Computed values

[GW (G0W0 from HSE06)] YSc6GaN8 (Cmmm): calculated E_g (direct) = 1.396 eV
[HSE06] tetragonal Mo₇W (I4/mmm) (remark: doubtful: the k-mesh, or the interpolation on it, may be too coarse): density of states within about 0.2 eV of the Fermi energy = 0.386 states/eV per atom
[r2SCAN+D3(BJ)-ATM] cubic KCsTe (F4̄3m): highest Γ-point phonon frequency of the simulation cell = 99.62 1/cm
[PET-OMat-S+D3(BJ) (machine-learned potential)] delta-GaSe (P63mc), +1% uniaxial strain along [1-100]: cell volume per atom = 24.7 Å³/atom [lab value: unstrained GaSe (P63mc): volume = 24.41 Å³/atom (diffraction)]
[SOGGA] orthorhombic W₂VC₂N (Amm2), in the NbW₂C₂N lattice: calculated band gap E_g = 0.00 eV
[HSE06] RhNiSi2 (P4mm): density of states within about 0.2 eV of the Fermi energy = 0.225 states/eV per atom, Fermi-surface average of v_F = 7.338 10⁵ m/s
[PET-OMAD-S+D3(BJ) (machine-learned potential)] cubic AgSc₅S₈ (F4̄3m): cell volume per atom = 20.7 Å³/atom
[PET-MAD-S 1.6+D3(BJ) (machine-learned potential)] rhombohedral Al₄InN₅ (R3̄m): E_form = -1.15 eV atom⁻¹
[SCAN0] rhombohedral potassium azide (R3̄m): cell volume per atom = 19.9 Å³/atom [lab value: KN3 (I4/mcm): volume = 16.62 Å³/atom (diffraction)]
[rev-vdW-DF2] ilmenite LN: cell volume per atom = 11.3 Å³/atom [lab value: volume = 11.26 Å³/atom (diffraction)]
[PET-OMat-S (machine-learned potential)] monoclinic Al₃GaPAs₃ (Cm): cell volume per atom = 22.9 Å³/atom
[HISS] Sc2YAl2N5 (R3m): cell volume per atom = 10.6 Å³/atom
[PET-MAD-S 1.6 (machine-learned potential)] monoclinic InY₅N₆ (P2/m): Voigt–Reuss–Hill shear modulus = 102.1 GPa, polycrystalline Young's modulus (Hill) = 251.4 GPa, highest Γ-point phonon frequency of the simulation cell = 575.0 1/cm, ν_H = 0.232, longitudinal wave velocity of the polycrystalline aggregate = 6.872 km/s, transverse acoustic velocity v_T in polycrystalline form = 4.061 km/s
[r2SCAN] monoclinic SrLiNaBr₄ (Cm): one-third of the trace of the high-frequency dielectric tensor = 2.730, long-wavelength refractive index n_∞ averaged over polarisation directions = 1.652
[PBEsol] tetragonal Cu₂BaAs₂ (P4/nmm): cell volume per atom = 19.1 Å³/atom
[PET-OMAD-S+D3(BJ) (machine-learned potential)] tetragonal InLuN₂ (I4₁/amd) (remark: without LO-TO splitting): highest-frequency Γ mode without LO–TO splitting = 519 1/cm
[r2SCAN] rhombohedral AcOH (R3̄m): static k value = 13.7
[vdW-DF3-opt1] monoclinic Zr₂HfC₂ (C2/m): cell volume per atom = 15.2 Å³/atom
[LDA] rhombohedral SnInTe (R3̄m): cell volume per atom = 34.2 Å³/atom
[HSE06] Ba2AuAs (Fm-3m): calculated E_g (direct) = 1.260 eV
[HSE06] trigonal Ru₉Mo₂Nb (P3̄m1): E_form = -0.06 eV atom⁻¹
[r2SCAN] rhombohedral AlGa₃N₂P₂ (R3m): lattice parameter a = 3.519 Å, lattice constant c = 34.84 Å, crystal density = 4.348 g/cm3, average distance from each atom to its closest neighbor = 2.049 Å
[rev-vdW-DF2] hexagonal AlAuNb (P6̄m2): E_form = -0.28 eV atom⁻¹
[PBEsol] triclinic Zr₂Cd₃Cs₂S₈ (P1̄): B_0 = 17 GPa